DFT results

compound; symmetry; case; measured; theory; remark; result
TaPt2S3Se3; Cm, No. 8; -; -; r²SCAN+D3(BJ); -; mean interlayer d-spacing 5.726 Å
V3Co; Pm-3n; -; -; r²SCAN-L; doubtful: the average over energy may be far from the value at the Fermi level itself, and can even change the other way; density of states within about 0.4 eV of the Fermi energy 1.024 states/eV per atom
Ag2Al2STe3; C2, No. 5; -; -; MACE-MPA-0 (machine-learned potential); -; cell volume per atom 29.1 A^3/atom
CdGaNO; Pca21, No. 29; (100) surface plane, 11.6 Å thick; -; PBEsol; -; surface energy σ 1.21 J m⁻²
Sr4HfCoO8; Cmmm, No. 65; neutral strontium vacancy (site 2 of 2), cell size N_atoms = 28; -; r²SCAN+rVV10; -; "total magnetic moment per cell 4 Bohr magnetons; maximum local spin moment 1.339 Bohr magnetons"
Mg6Bi2N; Fm-3m, No. 225; -; -; v2-sregTM; -; density of states within about 0.4 eV of the Fermi energy 0.358 states/eV per atom
VPd; P4/mmm, No. 123; -; -; PBEsol; -; "C13 154.3 GPa; C33 358.4 GPa; C44 137.9 GPa; ν (Hill average) 0.291; polycrystalline longitudinal elastic wave velocity vl 6.178 km s⁻¹; vt (polycrystal) 3.354 km s⁻¹"
anti-B-sesquioxide-type Mg3N2; -; (100) surface plane, 15.3 Å thick; bulk Mg3N2 (Ia-3): band gap 2.8 eV; HISS; -; calculated Eg 2.06 eV
FeNb2O6; C2/m, No. 12; (010) surface plane, 3.7 Å thick; -; r²SCAN+rVV10; -; conduction band minimum below the vacuum level 3.83 eV
Ti4Co3Pd; R-3m; -; -; MACE-MPA-0 (machine-learned potential); -; K0 154 GPa
Y5Co2Si; Fmmm, No. 69; lanthanum at the yttrium position (5-fold site), 1-in-20 replacement; -; PBEsol; -; "lattice parameter along the a axis 10.47 Å; b lattice parameter 10.34 Å; length of lattice vector c 13.09 Å; average bond length at the dopant site (5 nearest neighbors) 2.972 Å; ΔV/V (per-atom volumes) 0.531 %"
CuAuSn; I4/mmm, No. 139; lithium at the gold position, 1-in-10 replacement; -; TM; -; density of states within about 0.4 eV of the Fermi energy 0.314 states/eV per atom
YSc5AlN7; Cm, No. 8; neutral scandium vacancy (site 4 of 5), 42-atom supercell, elemental reference states; -; MACE-MPA-0 (machine-learned potential); -; formation energy 7.47 eV
BaPtZn3; I4mm, No. 107; (100) surface plane, 6.6 Å thick; -; LDA; -; vacuum work function 2.76 eV
AgCd2GaS4; I-42m, No. 121; (100) surface plane, 8.6 Å thick; -; r²SCAN; -; conduction band minimum below the vacuum level 4.72 eV
Fr2BiF6; -; (10-11) film, thickness t ≈ 8 Å (ordered-cell indices), Br substitution at the outermost F sites; -; HSE06; doubtful; vacuum work function 6.62 eV